DFT-PBEsol predicts that Ni in I4/mmm, tetragonal has a volume of 10.4 Å³/atom. In the lab, Ni (Fm-3m) shows a volume of 10.94 Å³/atom (diffraction).
DFT-PBE predicts that NaCl-type CdTe has a volume of 28.8 Å³/atom. When CdTe (F-43m) is measured, the volume is 34.01 Å³/atom (diffraction).
MEAM (force field) predicts that FePd in R-3m, rhombohedral (-3% biaxial strain in the (0001) plane) has a volume of 13.3 Å³/atom.
PET-OMat-S (machine-learned potential) gives rhombohedral double perovskite Ba2BiTaO6 a volume of 16.2 Å³/atom.
PET-MAD-S 1.6 (machine-learned potential) predicts that Cd6Se5Te in Cm, monoclinic (-0.8% biaxial strain in the (100) plane) has a volume of 29.7 Å³/atom.
PET-OMAD-S (machine-learned potential) gives Hg2MgS2Se in I-4m2, tetragonal a volume of 25.4 Å³/atom.
TPSS gives Mg2Si in Fm-3m, cubic a volume of 21.4 Å³/atom. Measurements on it find a volume of 21.22 Å³/atom (diffraction).
Stillinger-Weber (force field) predicts that CdHg2Te3 in Cm has a volume of 33.8 Å³/atom.